We ran DFT (PBEsol) on LiAlPtSn [F-43m] and found that its electronic density of states near the Fermi level (within about 0.2 eV) is 0.243 states/eV per atom, its average v_F is 6.905 10⁵ m/s, its G_H is 21.91 GPa, its E_VRH is 61.61 GPa, its single-crystal elastic constant C11 is 124.8 GPa and its single-crystal elastic constant C12 is 101.4 GPa.
When a 2D sheet of ScSb3Se2Te4 is calculated with DFT (LDA), the theoretical band gap is 0.75 eV.
We ran DFT (PBEsol) on TaNbW2Si8 [Cmmm] (Cmmm atomic arrangement with 100% mixed pairs) and found that its theoretical band gap is 0.00 eV.
We ran DFT (PBEsol) on a sheet of SnGeTe4 and found that its workfunction is 5.06 eV.
When Al3PAs2 [P3m1] (strained +3% in shear between [11-20] and [0001]) is calculated with DFT (PBE), the average nearest-neighbor distance is 2.425 Å, the minimum distance from Al to its nearest neighbors is 2.387 Å and the first-shell Al bond distance (max.) is 2.480 Å.
When As2RuFeO6 [R3m] is calculated with PET-OMat-S (machine-learned potential), the lowest zone-center optical phonon frequency (negative if imaginary) is -27.65 cm-1.
Measurements on CuZn (Pm-3m) find a volume of 12.77 Å³/atom (diffraction). When beta-brass (CuZn) is calculated with SevenNet-l3i5 (machine-learned potential), the atomic volume is 13.0 A^3/atom.
We ran PET-OMat-S (machine-learned potential) on Ni4SiGe3 [Cm] (under uniaxial strain of -0.8% in the [100] direction) and found that its atomic volume is 13.3 A^3/atom.
We ran DFT (PBEsol) on InGaAl2Sb4 [Pmm2] and found that its lowest zone-center optical phonon frequency (negative if imaginary) is 40.96 cm-1.
We ran CHGNet 0.3.0 (machine-learned potential) on CsMgCl3 [P63/mmc] and found that its atomic volume is 30.4 A^3/atom.
We ran DFT (PBE) on Ta2Mo3Co3 [Amm2] (under 10 GPa pressure) and found that its lattice constant a is 4.327 Å, its b-axis length is 5.157 Å, its unit-cell edge length c is 10.01 Å, its mass density is 12.29 g/cm³, its average nearest-neighbor distance is 2.554 Å and its minimum distance from Co to its nearest neighbors is 2.543 Å.
We ran DFT (PBE) on rutile HfO2 (-3% biaxial strain parallel to (001)) and found that its lowest zone-center optical phonon frequency (negative if imaginary) is 67.96 cm-1.